First-principles data

* Fm-3m Au(111) on R-3c GaBO3(10-11): r2SCAN+rVV10 (remark: this method failed a lab check: work of separation) work of separation 0.475 J/m²
* ML PtTe2 in contact with 1T-TaS2: r2SCAN+rVV10 with HSE06 band edges (remark: this method failed a lab check: a barrier's change between two contacts, against spectra) electron barrier 0.851 eV, hole barrier -0.200 eV
* Ge2O7Si2 in #15: r2SCAN meta-GGA computed band gap 5.05 eV
* CaO(100) on top of Sr4As2O(001): r2SCAN+rVV10 with HSE06 band edges valence offset (film less substrate) -2.63 eV, conduction offset (film less substrate) 0.936 eV
* cubic TaN(100)/Bi12GeO20(100) interface: r2SCAN+rVV10 shortest distance across 1.78 Å, interface dipole -0.00322 eV
* ScSe(100)/LiCl(100) interface, fit 2: r2SCAN+rVV10 (remark: this method failed a lab check: work of separation) work of separation 0.271 J/m²
* Hf5ZnB8 in Pmma: r2SCAN meta-GGA formation energy -0.95 eV/atom
* BaBr2(001)/AcBr3(10-10) interface: r2SCAN+rVV10 work of separation 0.385 J/m², shortest distance across 3.37 Å, interface dipole -0.535 eV
* CaTe(100) on top of Ba2ZnSb2(010): r2SCAN+rVV10 with HSE06 band edges valence offset (film less substrate) -1.19 eV, conduction offset (film less substrate) 0.216 eV
* In0.375Ga0.625As0.4375Sb0.5625/Ga0.125Al0.875Sb heterojunction, (001) orientation, at the in-plane lattice constant of InAs: HSE06 + SOC electron barrier from the first layer into the second 0.876 eV, hole barrier from the first layer into the second 0.158 eV, computed first layer's gap 0.323 eV, computed second layer's gap 1.36 eV
* Fm-3m TaN(100) on C2/m In2Si2O7(110): r2SCAN+rVV10 (remark: this method failed a lab check: work of separation) work of separation 2.41 J/m²
* HP3-S2Si: r2SCAN meta-GGA formation energy -0.74 eV/atom; vs measured: S2Si (Ibam): formation enthalpy = -250 kJ/mol (298 K, thermochemical tables)
* R-3c Al2O3(11-23) on R-3m RbNdO2(10-14): r2SCAN+rVV10 with HSE06 band edges (remark: 4f levels left out) valence offset (film less substrate) -0.677 eV, conduction offset (film less substrate) 2.73 eV
* SrCl2(110) on top of InSe(0001) [P6_3/mmc]: r2SCAN+rVV10 with HSE06 band edges valence offset (film less substrate) -1.63 eV, conduction offset (film less substrate) 3.89 eV
* K/ZnS(001) contact: r2SCAN with HSE06 band edges (remark: this method failed a lab check: a barrier's change between two contacts on one III–V crystal; this method failed a lab check: a barrier's change between two nitrides or other such compounds on Si or Ge) electron barrier 0.172 eV, hole barrier 3.19 eV
* VN/BeTe(110) contact: r2SCAN with HSE06 band edges (remark: this method failed a lab check: a barrier's change between two contacts on one III–V crystal; this method failed a lab check: a barrier's change between two nitrides or other such compounds on Si or Ge) electron barrier 1.95 eV, hole barrier 0.455 eV
* TiNi9Ge2 in P4/mmm: r2SCAN meta-GGA formation energy -0.32 eV/atom
* Pbam Y4C5(100) on Fm-3m SrO(100): r2SCAN+rVV10 shortest distance across 2.24 Å, interface dipole 2.74 eV
* P4/nmm CaHBr(001) on P-3m1 CaMg2Sb2(0001): r2SCAN+rVV10 work of separation 0.294 J/m², shortest distance across 2.85 Å, interface dipole -0.500 eV
* C2/m NbSb2(20-1) on F-43m ZnS(110): r2SCAN+rVV10 with HSE06 band edges (remark: this method failed a lab check: a barrier's change between two metals on one substrate) electron barrier 1.75 eV, hole barrier 1.65 eV
* BP(110)/SiC(110) [F-43m] interface: r2SCAN+rVV10 work of separation 5.18 J/m², shortest distance across 1.67 Å, interface dipole 0.604 eV
* LiF(100)/BaF2(110) interface: r2SCAN+rVV10 work of separation 0.371 J/m², shortest distance across 1.93 Å, interface dipole 0.846 eV
* CdO(100) on top of trigonal SiO2(01-11): r2SCAN+rVV10 with HSE06 band edges valence offset (film less substrate) 1.92 eV, conduction offset (film less substrate) -5.07 eV
* CaTiO3(001)/Ga2AsP(100) [zincblende (110)] interface: r2SCAN+rVV10 work of separation 1.29 J/m², shortest distance across 1.98 Å, interface dipole -1.75 eV